Simulation summary

Experimentally, RbCl (Fm-3m) has a highest zone-centre phonon of 118 cm⁻¹ (film, far-infrared transmission). We ran PBEsol on cubic RbCl in Pm-3m (on the lattice of CsCl) (remark: without LO-TO splitting) and found that its maximum zone-center phonon frequency (no LO-TO splitting) is 55 cm⁻¹. When tetragonal AlLiGe in P4/nmm is calculated with r2SCAN (remark: doubtful), the density of electronic states g(E) within roughly 0.2 eV on either side of the Fermi level is 0.080 states/eV per atom.